Computed values

compound, space group, case, method, result, experiment
stannite-type SnHgCu₂S₄, -, -, r2SCAN, length of lattice vector a 5.588 Å; cell parameter along the c axis 10.93 Å; ρ 5.593 g cm⁻³; mean distance to the closest neighbouring atom 2.357 Å; average distance from Cu to its 4 nearest neighbors 2.307 Å, "a = 5.57 Å, density = 5.56 g/cm³ (tetragonal, experimental density)"
monoclinic GaAl₂InAs₂Sb₂, "Pm, No. 6", -, HSE06, V/N 27.3 A^3/atom, -
rhombohedral ZnMg₃Ge₂O₈, "R3̄m, No. 166", -, PET-OMAD-S (machine-learned potential), Hill shear modulus 92.37 GPa; Young's modulus (Voigt–Reuss–Hill average) 234.8 GPa; C11 303.0 GPa; C12 114.2 GPa; C13 100.9 GPa; C33 301.5 GPa, -
tetragonal LiPdZr₄, "P4/mmm, No. 123", -, PET-OMat-S (machine-learned potential), frequency of the lowest Γ-point optical mode (negative values denote imaginary frequencies) 68.01 cm⁻¹, -
orthorhombic AlGa₃P₄, "Amm2, No. 38", lattice parameters set to Ga₃AlAs₄ values, LDA, calculated bandgap 1.01 eV, -
rhombohedral AlGa₅InSb₇, "R3m, No. 160", -, PET-MAD-S 1.6 (machine-learned potential), ΔHf -0.23 eV atom⁻¹, -
monoclinic PbSr₄Te₄Se, "Cm, No. 8", -, PBEsol, frequency of the highest optical mode at Γ in the computed cell 139.7 cm⁻¹; mixing energy relative to Sr₄PbSe₅ and Sr₄PbTe₅ in the I4/m structure 11.38 meV per atom, -
B-type Sc₂O₃, "C2/m, No. 12", uniaxial [001] strain of -1.5%, HISS, calculated minimum direct band gap 6.396 eV, unstrained Sc2O3 (Ia-3): band gap = 5.9 eV (single crystal)
CdH4O2Br2, C2/m, on the lattice of MgH4O2Br2, G0W0+BSE, lowest direct exciton binding energy 0.609 eV; n_BSE(589 nm) 1.775, -
cubic Na₃TeF, "Pm3̄m, No. 221", at a pressure of 6 GPa, r2SCAN, V/N 17.8 A^3/atom, -
InRh2NiC, P4/mmm, -, vdW-DF-cx, V/N 12.9 A^3/atom, -
tetragonal GaAu₂Y₃, "P4/mmm, No. 123", -, r2SCAN, electronic density of states near the Fermi level (within about 0.2 eV) 0.523 states/eV per atom, -